HfSnS2Se2 (space group Imm2)
functional: PET-OMAD-S (machine-learned potential)
bulk modulus: 39 GPa

Zr3AgZn2 (space group P4/mmm), -1.6% biaxial strain in the (001) plane
functional: PET-MAD-S 1.6 (machine-learned potential)
average volume per atom: 18.8 A^3/atom

Ga5Al3TeSe7 (space group P3m1), -0.75% isotropic strain within the (0001) plane
functional: rVV10
remark: without LO-TO splitting
maximum zone-center phonon frequency (no LO-TO splitting): 437 cm^-1

WNi4 (space group I4/m)
functional: rMS-RPBEl
formation energy from the elements: -0.09 eV/atom

TiMoRu2 (space group Cmcm)
functional: r²SCAN
formation energy from the elements: -0.32 eV/atom

RhAl (space group P2/m)
functional: HSE06
DOS within ~0.2 eV of EF: 0.353 states/eV per atom

FeRh4Ge3 (space group P4/mmm), on the lattice of FeCo4Ge3
functional: PBEsol
lowest zone-centre optic mode frequency (negative when imaginary): 89.11 cm^-1

Mg2HgZnSe4 (space group I-42m)
functional: HISS+SOC
lowest zone-centre optic mode frequency (negative when imaginary): 47.24 cm^-1

Sc5FePo6 (space group P-31m)
functional: PBEsol
remark: not the ground state
C13: 57.33 GPa
C33: 89.41 GPa
C44: 50.97 GPa
maximum site-projected spin moment: 2.774 μ_B
VRH Poisson's ratio: 0.314
isotropic aggregate VP: 3.405 km/s

MgTiAuCu (space group F-43m)
functional: r²SCAN
electron-phonon coupling strength λ: 0.385
mean free path le of conduction electrons at room temperature: 4.717 nm

TaGaAl2 (space group I4/mmm)
functional: PBEsol
remark: without LO-TO splitting
maximum zone-center phonon frequency (no LO-TO splitting): 365 cm^-1

Cs3Bi3Te2SSe3 (space group Cm)
functional: r2SCAN+rVV10
computed Eg^dir: 1.451 eV

MgSO4 (space group Cmcm)
functional: LDA
average volume per atom: 10.5 A^3/atom
expt.: volume = 10.96 Å³/atom (4 K, diffraction)

K2IBr3 (space group C2/m)
functional: PBEsol
remark: doubtful
average volume per atom: 41.0 A^3/atom

spinel MgTi2O4, uniaxial [001] strain of +1%
functional: PET-MAD-S 1.6 (machine-learned potential)
remark: without LO-TO splitting
maximum zone-center phonon frequency (no LO-TO splitting): 613 cm^-1

Ag2Au2Br3Cl5 (space group P1)
functional: PBEsol+D3
electron band mass: 0.97 m_0